Simulation summary

r²SCAN+U run on Ni7Mg24CuO32 (space group P4/mmm, tetragonal) finished: formation enthalpy = -2.59 eV/atom
the study of adsorption in BEEF-vdW (on RPBE's structures) run on Sn2CuPd6 (301) (space group P42/mnm, tetragonal) finished: BEEF-vdW ensemble standard deviation of the OH adsorption energy = 0.14 eV, BEEF-vdW ensemble standard deviation of the OOH adsorption energy = 0.30 eV, spread of the binding energy difference between adsorbed OH and OOH across the BEEF-vdW ensemble = 0.21 eV
r²SCAN run on CoMnCrSi (space group F-43m, cubic) finished: maximum local magnetic moment = 2.22 μ_B, spontaneous magnetization = 0.52 T, Fermi-level spin polarization magnitude = 100 %
r²SCAN run on Cr3Ir7 (space group P21/m) finished: bulk elastic modulus = 257 GPa
r²SCAN run on GaNi2Sc (space group P63/mmc, hexagonal) finished: bulk elastic modulus = 131 GPa
PBEsol run on VTa2B4 (space group Immm, orthorhombic) finished: magnetization M = 0.00 μB per atom
r²SCAN run on BeGa2SiN4 (space group I-4), (103) surface (remark: may be polar) finished: surface energy per unit area = 2.92 J m⁻²
r²SCAN run on ScCuS2 (10-13) (space group P3m1, trigonal) finished: surface energy per unit area = 0.60 J m⁻²
the study of doping limits (r²SCAN, against HSE06's band edges) run on Mg2CaN2 (space group P-3m1, trigonal) finished: n-type doping limit below the conduction band minimum = 0.34 eV, p-type pinning level E_pin − E_VBM = 0.20 eV
r²SCAN run on Bi2Sc3S (103) (space group Immm, orthorhombic) finished: vacuum work function = 3.75 eV
r²SCAN run on ReTi11B24 (space group R-3m, rhombohedral) finished: density = 5.29 g/cm3, energy relative to competing phases = 38 meV per atom, crystal binding energy relative to isolated atoms = 6.79 eV/atom, density of states at the Fermi level = 0.23 per eV per atom
optB86b-vdW run on TiTe3 (001) (space group P21/m, monoclinic) finished: surface energy per unit area = 0.24 J m⁻²
r²SCAN run on VBa3O6 (space group Cmc21, orthorhombic) finished: formation enthalpy = -2.81 eV/atom
r²SCAN run on NbTi3C4 (space group Cmmm, orthorhombic), non-spin-polarized finished: density = 5.66 g/cm3, crystal binding energy relative to isolated atoms = 7.29 eV/atom, density of states at the Fermi level = 0.226 per eV per atom
r²SCAN+rVV10 run on Tl2HfTe3 (space group P21/m) (remark: no self-trapped carrier was found) finished: self-trapping energy EST of a hole = 0.00 eV
r²SCAN+U run on CrOF3 (space group P41, tetragonal) finished: average volume per atom = 11.8 A^3/atom
r²SCAN run on Al3Ti2Zr3 (10-12) (space group P63/mcm, hexagonal) finished: vacuum work function = 4.06 eV
r²SCAN+U run on spiroffite (Mn2Te3O8) finished: OH* binding free energy ΔG_OH = 0.65 eV
r²SCAN run on Sr2NiMoO6 (space group I4/m) finished: average volume per atom = 12.1 A^3/atom [lab value: volume 12.16 Å³/atom (diffraction)]
r²SCAN run on Pb2Pt (space group I4/mcm, tetragonal) finished: density = 14.14 g/cm3, energy relative to competing phases = 59 meV per atom, crystal binding energy relative to isolated atoms = 3.93 eV/atom, density of states at the Fermi level = 0.47 per eV per atom
r²SCAN+rVV10 run on CdHg2Te2Se (100) (space group Cmc21, orthorhombic) finished: surface energy per unit area = 0.23 J m⁻²
HSE06 run on HgBeTe2 (space group I-42d) finished: calculated E_gap = 1.83 eV
r²SCAN run on NbRuSr2O6 (space group P4/mbm, tetragonal) finished: formation enthalpy = -2.67 eV/atom
optB86b-vdW run on HgLiAsO4 (space group Pnma, orthorhombic) finished: density = 6.25 g/cm3, energy relative to competing phases = 35 meV per atom
r²SCANh run on ordered Ba0.25Ca5.75TiO8 (space group Cmmm, orthorhombic) finished: calculated fundamental gap including spin–orbit effects = 4.60 eV, density = 3.45 g/cm3, energy relative to competing phases = 45 meV per atom
r²SCAN run on α-Hf finished: modulus of rigidity (G) = 62 GPa, modulus of elasticity = 157 GPa [lab value: shear modulus 55.8 GPa (polycrystal, 293 K), Young's modulus 138 GPa (hcp, 294 K)]
r²SCANh run on Al8In23TiP32 (space group P-42m, tetragonal) finished: calculated fundamental gap including spin–orbit effects = 1.48 eV, density = 4.19 g/cm3, energy relative to competing phases = 34 meV per atom
r²SCAN run on Al2Fe3Si (10-13) (space group P-3m1, trigonal) finished: vacuum work function = 4.47 eV
r²SCAN run on YHf2B6 (space group P6/mmm) finished: density = 8.92 g/cm3, energy relative to competing phases = 33 meV per atom, crystal binding energy relative to isolated atoms = 6.90 eV/atom, density of states at the Fermi level = 0.16 per eV per atom
HSE06+D3 run on ordered Hg0.25Cd0.75Se (space group P-43m, cubic) finished: calculated E_gap = 1.12 eV
r²SCAN run on Al9Sb8N (space group P1, triclinic) finished: formation energy E_f of the most favorable swap defect between two different elements = 1.96 eV
r²SCAN+U run on CoLaB5O10 (space group P21/c, monoclinic) (remark: the magnetic order is undecided) finished: magnetization M = 0.18 μB per atom